Computed values

| compound | space group | case | experiment | theory | result |
|---|---|---|---|---|---|
| Mg2Pb5S5Se2 | Cm | -2% uniaxial strain along [010] | - | GW (G₀W₀@PBEsol) | calculated smallest direct gap 1.072 eV |
| BaSr3Zr4O12 | P-42m | biaxially strained by +0.5% in the (001) plane | - | r²SCAN | calculated smallest direct gap 4.115 eV |
| K2CeAg2S4 | C2/m | - | - | PBEsol | calculated smallest direct gap 0.531 eV |
| orthorhombic BeSiN2 | Pna21 | -0.75% biaxial strain in the (001) plane | - | TASK | calculated smallest direct gap 6.728 eV |
| Zr3Pt2S7Se3 | P3m1 | - | - | GLLB-SC | calculated smallest direct gap 1.179 eV |
| SrZrTeO6 | P312 | at 3 GPa | - | LDA | calculated smallest direct gap 2.903 eV |
| Pb3MgS4 | Pmm2 | - | - | HSE06 | calculated smallest direct gap 1.024 eV |
| SbAsTe3 | P2_1/m | - | - | HSE12 | calculated smallest direct gap 0.865 eV |
| Hf2TiSiO8 | Cmm2 | (001) biaxial strain, ε∥ = -3%, ε⊥ = 0 | - | LDA | calculated smallest direct gap 2.154 eV |
| ZnGa2S2TeSe | P1 | - | - | HSE06 | calculated smallest direct gap 2.505 eV; median energy of the optical transitions 6.319 eV |
| Cd5OSe4 | I-4m2 | - | - | HSE06 | calculated smallest direct gap 1.248 eV |
| AgAlSiTe4 | I-4 | - | - | HSE06 | calculated smallest direct gap 2.478 eV; hole mass (harmonic mean over directions) 0.343 m_e |
| Ba3ZnSe4 | R-3c | uniaxial strain ∥ [0001]: +1.6%, transverse dimensions constant | - | evGW@r²SCAN | calculated smallest direct gap 3.228 eV; median energy of the optical transitions 6.976 eV |
| PbFCl | - | sheet | - | PBEsol | calculated smallest direct gap 4.127 eV |
| tricalcium silicate (Ca3SiO5) | I4/mcm | - | - | DD-PBE0 | calculated smallest direct gap 6.899 eV |
| alpha-MoO3 | Pnma | -0.8% biaxial strain in the (100) plane | MoO3 (orthorhombic alpha-MoO3, Pnma): smallest direct gap = 3.2 eV (nanostructure, diffuse reflectance spectroscopy) | HSE06 | calculated smallest direct gap 4.040 eV |